Na2BeGeO4 in P21/c; r²SCAN; bulk modulus B: 84 GPa
CaCo(SeO4)2 in R-3, No. 148; r²SCAN+U; bulk modulus B: 67 GPa
Sc4AlC2S in P-6m2; r²SCAN; bulk modulus B: 107 GPa
manganese telluride (MnTe2) in P-3m1, No. 164; r²SCAN+rVV10; bulk modulus B: 36 GPa; vs expt.: MnTe2 (Pa-3): bulk modulus = 34.6 GPa (high-pressure neutron powder diffraction)
CoMn3O8 in P63mc; r²SCAN+U; bulk modulus B: 158 GPa
intermetallic LaSc5Ag4 in P4/mmm, No. 123; r²SCAN; bulk modulus B: 66 GPa
zirconium manganese silicide (Zr2Mn3Si4) in P2_1/c, No. 14; r²SCAN; bulk modulus B: 119 GPa
barium strontium chromium oxide (Ba2SrCr2O8) in P1, No. 1; r²SCAN+U; bulk modulus B: 80 GPa
barium palladium arsenide (Ba6Pd2As) in C2/m, No. 12; r²SCAN+rVV10; bulk modulus B: 13 GPa
barium iron zirconium oxide (Ba3Fe2ZrO8) in P-3m1, No. 164; r²SCAN+U; bulk modulus B: 100 GPa
Eu2SiS4 in P2_1/m, No. 11; r²SCAN; bulk modulus B: 40 GPa
intermetallic V4Cr3Ga in P4/mmm, No. 123; r²SCAN; bulk modulus B: 98 GPa
cobalt manganese chromium oxide (CoMnCr2O6) in R3, No. 146; r²SCAN+U; bulk modulus B: 219 GPa
Sr3Ag3Zn8 in Immm; r²SCAN; bulk modulus B: 56 GPa
intermetallic Hf3Fe2Zn in P4/mmm, No. 123; r²SCAN; bulk modulus B: 134 GPa
strontium rhodium niobium oxide (Sr2RhNbO6) in R-3, No. 148; r²SCAN; bulk modulus B: 184 GPa